Simulation summary

Crystal, Symmetry, Case, observed, Functional, Remark, Result
AgAuPdSn, P3m1, "(11-20) surface, 6.2 Å film", -, TM, doubtful: it includes the strain energy of another functional's geometry, specific surface energy 1.06 J/m²
Th₂S₂SeH₂, R3̄m, "isolated sheet, 3-layer stack", -, r2SCAN+D3(BJ), -, cleaving energy 0.32 J/m²
Co₃B (tricobalt boride), Pnma, "(100) surface plane, 5.1 Å thick film", -, r2SCAN+rVV10, -, "near-Fermi-level density of states (DOS, window half-width ≈ 0.2 eV) 0.670 states/eV per atom; spin polarization near EF -40.97 %; maximum spin magnetic moment on a single atom 1.904 μ_B"
YZrTiNi₉, R3m, -, -, HISS, -, "near-Fermi-level density of states (DOS, window half-width ≈ 0.4 eV) 0.560 states/eV per atom; mixing energy relative to YZr₂Ni₉ and YTi₂Ni₉ in the R3̄m structure -2.125 meV atom⁻¹"
AuBiOSe, P2₁, -, -, BEEF-vdW, -, calculated largest energy gap near the Fermi level 0.959 eV; calculated electronic gap between occupied and empty levels 0.959 eV
Bi₂CN₁₇, P1, widely separated impurity pair, -, r2SCAN+D3(BJ), -, cell length a 7.531 Å; cell parameter along the b axis 8.790 Å; cell length c 10.05 Å; shortest C–C distance 2.937 Å
Sn₂TiO₄, P4₂/mbc, "P-for-Sn substitution (P_Sn), 1 of 8 replaced", -, BLYP, -, calculated electronic gap between occupied and empty levels 0.000 eV
Pb4CdSe3Te2, C2/m, -, -, HSE12, -, calculated bandgap 1.14 eV
NiAu₃(110), P4/mmm, 10.2 Å thick film, -, DFT-LDA, doubtful: it includes the strain energy of another functional's geometry, specific surface energy 1.62 J/m²
ordered AlAs₀.₅P₀.₃Sb₀.₂, Pm, -, -, GFN1-xTB (tight binding), doubtful: it includes the strain energy of another functional's geometry, mixing energy relative to Al₅As₄Sb and Al₅P₄Sb in the R3̄m structure -42.56 meV atom⁻¹
MnS₂O₆F₂ (manganese(II) fluorosulfate), P3̄, -, -, MACE-MPA-0+D3(BJ) (machine-learned potential), -, second-order elastic constant C44 9.25 GPa; νH 0.227
MgWO4, C2/c, "sheet, 2 layers", "bulk MgWO4 (wolframite, monoclinic, P2/c): band gap 4.06 eV", rev-vdW-DF2, -, calculated minimum direct band gap 3.836 eV
ordered Cd₀.₂₅Zn₀.₇₅Se₀.₅Te₀.₅(010), Cm, 4.2 Å thick film, -, DFT (r2SCAN), -, calculated bandgap 2.97 eV
TaCu₂Zn₃, P4/mmm, -, -, DFT (PBEsol), -, second-order elastic constant C33 167.2 GPa; second-order elastic constant C44 113.3 GPa; νH 0.308; isotropic aggregate VP 4.780 km/s; transverse acoustic velocity vT in polycrystalline form 2.517 km/s; Debye characteristic temperature from elastic data 353.2 K
ordered Ge₀.₄Si₀.₆(001), C2/c, 6.2 Å layer with hydrogen surface passivation, -, DFT (PBEsol), -, ionization potential 5.11 eV
CsH2AsO4, Fdd2, -, -, DD-PBE0, -, calculated bandgap 8.33 eV
Ni₂Cu₄Al, R3m, -, -, DFT (PBEsol), -, magnetic moment per atom 0.03 Bohr magnetons per atom
TiVO₄, C2/m, -, -, DFT (PBEsol), -, lowest optical phonon frequency at Γ (imaginary shown as negative) 133.8 cm-1
Cd₂Zn₄S₃Se₃, Cm, -, -, DFT (r2SCAN), -, "density ρ 4.937 g cm⁻³; average nearest-neighbor distance 2.416 Å; cell length a 17.67 Å; cell parameter along the b axis 3.987 Å; cell length c 8.038 Å; ∠(a, c) of the conventional cell 103.2 deg"
Rb₂Na₂ThO₄, C2/m, "Pb-for-Na substitution (Pb_Na), 1 of 6 replaced", -, DFT (r2SCAN), -, maximum spin magnetic moment on a single atom 0.026 μ_B
Sr2Sn2SeS3, Cm, -, -, DFT (r2SCAN), -, electron effective mass 0.16 m_e
MgNiF5, C2/c, "neutral Mg-on-Ni antisite, 28-atom cell", -, CAM-B3LYP, not the ground state, net magnetic moment of the simulation cell (spin only) 2 μ_B
InGeTe₃, P3̄1m, -, -, rVV10, -, bulk modulus 27 GPa
Ti8C5, R-3m, "Ge substituting for C (site 3 of 3), 1 in 10", -, hybrid DFT (HSE06), "doubtful: the average over energy may be far from the value at the Fermi level itself, and can even change the other way", "near-Fermi-level density of states (DOS, window half-width ≈ 0.4 eV) 0.352 states/eV per atom"